Calculated properties

Crystal; Space group; System; measured; Theory; Remark; Result
hexagonal Fe2GeSi; P-6m2, hexagonal; +3% (0001) biaxial strain; -; DFT-PBEsol; -; strain normal to the (0001) plane -1.911 %
rhombohedral TaNb5N6; R32, rhombohedral; under 3 GPa pressure; -; DFT-PBE; -; "lattice constant a 5.107 Å; lattice constant c 17.26 Å; density 9.324 g/cm³; mean distance to the nearest neighbour 2.221 Å; shortest distance from Nb to its first shell of neighbours 2.224 Å; longest distance from Nb to its first shell of neighbours 2.235 Å"
hexagonal InGaO3; -; under uniaxial strain of +1.5% in the [0001] direction; -; DFT-PBEsol; without LO-TO splitting; highest zone-center phonon 629 cm-1
tetragonal In3Al2N5; I-4m2, tetragonal; -; -; DFT-PBEsol; -; "density 5.853 g/cm³; mean distance to the nearest neighbour 2.034 Å; lattice constant a 3.352 Å; lattice constant c 23.65 Å; mean distance from the N site to its 4 nearest neighbours 2.057 Å"
trigonal Ga2CS; P3m1, trigonal; +2% (0001) biaxial strain; -; DFT (LDA); -; "energy relative to the unstrained cell 10.59 meV/atom; mean in-plane stress, positive in tension 5.258 GPa"
trigonal ZrSnSe4; P-3m1, trigonal; -; -; GW (G₀W₀@PBE); -; calculated smallest direct gap 1.472 eV
tetragonal GeO2; I-4m2, tetragonal; -1% (100) biaxial strain; unstrained GeO2 (rutile, P42/mnm): band gap = 4.6 eV (single crystal, spectroscopic ellipsometry); BLYP; -; calculated smallest direct gap 3.389 eV
CaS3; Pmm2; -; -; optB86b-vdW; -; mean Fermi velocity 13.08 10⁵ m/s
hexagonal RbAlSiO4; P63, hexagonal; under uniaxial strain of +3% in the [11-20] direction; -; DFT-PBE; -; calculated band gap 4.4 eV
orthorhombic LiNiPtO4; Pmc21, orthorhombic; -; -; DFT (r2SCAN); -; largest spin moment on one atom 1.450 μB
HfZr3Si3Ge; Pm; -; -; MACE-MPA-0 (machine-learned potential); -; volume 18 Å³/atom
Heusler MnCo2Ge; -; -; ordered moment = 3.6 μB (L21, for Mn); LAK; -; "density of states within about 0.2 eV of the Fermi level 0.336 states/eV per atom; mean Fermi velocity 5.475 10⁵ m/s; spin polarisation near the Fermi level 49.15 %; largest spin moment on one atom 3.282 μB"